DFT results

compound	symmetry	case	observed	functional	remark	theoretical band gap Eg [eV]
RbKZn2F6	Fm-3m	-	-	DD-RSH-CAM	-	10.38
rock-salt MgSe	Fm-3m	-	MgSe (zinc blende, F-43m): band gap = 4.05 eV (300 K)	evGW0@r²SCAN	-	3.33
InPd6Zr	P4/mmm	-	-	PBEsol	-	0.00
NiSnZr4	I422	on the lattice of Zr4NiGe	-	HSE06	-	0.00
PtRh2	Immm	-	-	HISS	-	0.00
As4Ga6PSb	P3m1	-	-	rSCAN	doubtful: the gap is so narrow that the bands may be crossed or inverted	0.04
cubic perovskite cesium magnesium chloride	Pm-3m	-	CsMgCl3 (P63/mmc): band gap = 8.5 eV	MS-PBEl	-	4.69
AsCaMg2P	P3m1	1 + 1 superlattice	-	HSE06	-	2.02
BeCdHgTe3	Cm	-	-	PBEsol	-	0.71
MgTl2Se4	R-3m	on the lattice of MgIn2Se4	-	HSE06+D3(BJ)	-	0.72
Mg2HfO4	Fd-3m	-	-	DD-PBE0	-	7.12
ordered Cd0.5Hg0.25Zn0.25Te	P3m1	+2.25% shear strain between [0001] and [11-20]	-	HISS	-	1.33
Mn4TaTi	F-43m	-	-	PBEsol+DMFT	-	0.00
IrCu3	Pmmm	-	-	OFR2	-	0.00
ordered Au2Sn0.5Si0.5S3	Cm	-	-	GW (G0W0 from r²SCAN)	-	2.22
ordered Cd0.875Zn0.125Te	P3m1	-	-	PBEsol	-	0.66
ordered Y3CdAl0.5In1.5	I4mm	-	-	LDA	-	0.00
NbCo5	F-43m	at 6 GPa	-	r2SCAN	-	0.00
spinel CdIn2O4	Fd-3m	-	-	SOGGA11	-	1.64
ordered Hf0.2Zr0.8	Immm	-	-	HSE06	-	0.00
Al3CuNiPt	Amm2	-	-	HSE06	-	0.00
Mg4ZnCdAs4	Cm	-	-	rev-vdW-DF2	-	0.24
BaFGeSc	P4/nmm	+1% biaxial strain in the (110) plane	-	HSE06	-	1.31
AuInNi	Imma	+3% uniaxial strain along [010], other dimensions held	-	WC	-	0.00